L10 NiFe, biaxial ε∥ = -0.5%, (001) plane | DFT-r2SCAN | magnetization M 1.75 μB/atom [measured: unstrained Fe0.5Ni0.5 (alloy, Fm-3m): saturation moment per atom = 1.69 μB (experimental value quoted from Swartzendruber et al.)]
ordered Hf0.75Ti0.25S2 [I-42m] | DFT-PBEsol | V/N 19.6 Å³ per atom
CrVO4 [Imma] | DFT-HSE06 | calculated band-gap energy 2.98 eV [measured: CrVO4 (Cmcm): optical gap = 2.62 eV (from a Tauc plot for direct transitions, at room temperature, by optical absorption, on a pressed polycrystalline pellet)]
AlBN2 [P-62m] | HSE06@PBE | calculated band-gap energy 3.91 eV
CaAuAs [P6_3/mmc] | MACE-MPA-0 (machine-learned potential) (remark: without LO-TO splitting) | ω_max(Γ) 182 cm⁻¹
LaNiRhGe2 [P4/nmm] | DFT-PBE | E_f -0.83 eV per atom
PbBrI [P3m1], biaxial ε∥ = +0.8%, (0001) plane | DFT (LDA) | lowest ω_opt(Γ) (< 0 if imaginary) 77.13 cm⁻¹
famatinite-type Ga0.75Al0.25As, [100] axis strained uniaxially by +3% | HSE06@PBE | calculated band-gap energy 1.30 eV [measured: Ga0.75Al0.25As (alloy, F-43m): band gap = 1.81 eV (film, 300 K, direct, reflectivity)]
MoCo2Al [Fm-3m], [001] axis strained uniaxially by -3% | DFT-PBE | density of states N(E) averaged over approximately EF ± 0.2 eV 0.935 states/eV per atom | mean Fermi speed 2.346 10⁵ m/s | spin polarization near the Fermi level 11.95 % | maximum spin magnetic moment on a single atom 1.094 μB
PbSrNb2O6 [P4/mmm] | SevenNet-0 (machine-learned potential) | elastic stiffness coefficient c44 36.81 GPa | polycrystalline Poisson's ratio ν (Hill average) 0.343 | longitudinal wave velocity of the polycrystalline aggregate 5.961 km/s | isotropic aggregate VS 2.911 km/s | Debye temperature from elastic wave velocities 406.7 K
NaVO2 [C2/m], biaxial ε∥ = +0.8%, (100) plane | r2SCAN+rVV10 | density of states N(E) averaged over approximately EF ± 0.4 eV 0.418 states/eV per atom | maximum spin magnetic moment on a single atom 1.746 μB | ΔE vs. the undeformed cell 1.426 meV atom⁻¹ | avg. in-plane stress (+ = tension) 2.151 GPa [measured: unstrained NaVO2 (C2/m): ordered moment = 0.98 μB (powder, for V)]
InGaO3 [R-3] | WC | me* 0.18 m0